Computed values

Crystal; Space group; System; Method; Remark; Result; observed
CuHgSI; Pna21; (100) surface, 10.6 Å film; r2SCAN+SOC; -; ionization potential 5.25 eV; -
melilite-type Sr₂MnSi₂O₇; -; -; r2SCAN meta-GGA; -; largest spin moment on one atom 4.203 μB; -
MoNi3; P63/mmc; neutral Mo vacancy, 24-atom cell; HSEsol; -; density of states within about 0.4 eV of the Fermi level 0.441 states/eV per atom; -
monoclinic Rb₃LuF₆(010) surface; C2/m; film thickness 9.9 Å; HSE06 hybrid DFT; -; "mean distance to the nearest neighbour 2.310 Å; distance between the film's outermost nuclei 9.137 Å; shortest distance between two atoms 2.090 Å"; -
orthorhombic AlGa₃Sb₂As₂; Amm2; -; HSE06 hybrid DFT; doubtful: two programs disagree under PBEsol; volume 27.3 Å³/atom; -
Y2Zn3Ge; Fmmm; neutral Ne interstitial, 36-atom cell; GGA-PBEsol; -; density of states within about 0.4 eV of the Fermi level 0.469 states/eV per atom; -
orthorhombic Ba₃CaTe₄; Cmmm; neutral calcium-on-barium antisite (site 2 of 2), cell size N_atoms = 32; r2SCAN+D3(BJ)-ATM; -; "computed widest gap near the Fermi level 1.943 eV; computed gap between filled and empty levels 1.943 eV"; -
orthorhombic Zr₂Co₂Sn(100) surface; Cmmm; film thickness 5.8 Å; GGA-PBEsol; -; density of states within about 0.2 eV of the Fermi level 0.927 states/eV per atom; -
tetragonal In₄GaNAs₄(100) surface; I4̄; film thickness 18.2 Å; r2SCAN+D4; -; computed band gap 0.79 eV; -
monoclinic PbBiO₂Cl; P2₁/m; bismuth-site germanium, sublattice concentration 1/8; GGA-PBEsol; doubtful: it relaxed to a cell whose proportions differ from the given one's by over 8%; "computed widest gap near the Fermi level 0.753 eV; computed gap between filled and empty levels 0.746 eV"; PbBiO2Cl (alloy, I4/mmm): band gap 2.4 eV (absorption edge in diffuse reflectance at ambient pressure)
monoclinic LaTl₅S₄; C2/m; -; GGA-PBEsol; -; volume 28.9 Å³/atom; -
tetragonal Tl₂SeCl₂Br₄; I4/m; neutral selenium vacancy defect, pure-element reservoirs, 36-atom supercell; HSE06 hybrid DFT; doubtful: it includes the strain energy of another functional's geometry; formation energy 3.41 eV; -
CoPtNiAl; R3m; -; MACE-MPA-0 (machine-learned potential); -; formation energy -0.22 eV/atom; -
CaCuAs; P31m; neutral Cu-on-As antisite (next to 3 Ca and 6 Cu), 27-atom cell, from the pure elements; r2SCAN meta-GGA; -; formation energy 2.31 eV; -
orthorhombic Be₈S₇O; Imm2; -; GGA-PBEsol; -; computed band gap 2.58 eV; -
monoclinic stannous chloride; C2/m; neutral chlorine vacancy defect (site 2 of 3), cell size N_atoms = 27; r2SCAN meta-GGA; -; "net spin moment of the cell 1 μB; largest spin moment on one atom 0.256 μB"; -